Calculated properties

Q: What does G0W0 from r2SCAN give for KBe2(BO3)F2 (R32) (start: r²SCAN)?
A: The smallest direct energy gap from single-shot GW with r²SCAN orbitals and eigenvalues is 10.13 eV and the Eg,dir − Eg (G0W0 on r2SCAN) is 0.00 eV.
Measurements on KBe2(BO3)F2 (R32) find an optical gap of 9.7 eV (7 K, lowest).

Task: estimate the r2SCAN result for trigonal Ba2IrSe6Ta (No. 164).
Answer: magnetic moment per atom 0.0 μB per atom

Task: estimate the r2SCAN+rVV10 result for orthorhombic BiF5K2 (No. 62).
Answer: cell volume per atom 16 Å3/atom

Q: What does HSE06 give for tetragonal AgClK6O2 (No. 123)?
A: The magnetic moment per atom is 0.0 μB per atom.

Task: estimate the a learned potential, on a structure that the potential relaxed and DFT didn't result for NiSiS2 (I-42d).
Answer: equilibrium volume V0 from ML force field relaxation only (no DFT relaxation) 15.94 Å3/atom, MLIP formation energy (MLIP-relaxed structure, no DFT relaxation) -0.352 eV per atom and ML-potential decomposition energy (negative if stable, structure relaxed by the potential and not by DFT) 317 meV atom⁻¹

Task: estimate the PBEsol result for cubic AsNbRu (No. 216).
Answer: formation energy from the elements -0.5 eV per atom

Task: estimate the r2SCAN result for K2NiSb2 (Cmcm).
Answer: crystal density 4.04 g/cm3 and E_coh 2.73 eV per atom

Task: estimate the r2SCAN+rVV10 result for hexagonal PbS2Ta2 (No. 187) (remark: the magnetic order is undecided).
Answer: largest local moment 0.21 Bohr magnetons, μ0M 0.10 T, unsigned degree of spin polarisation at EF 13 % and lowest energy among non-FM spin configurations, referenced to FM 0.9 meV per magnetic atom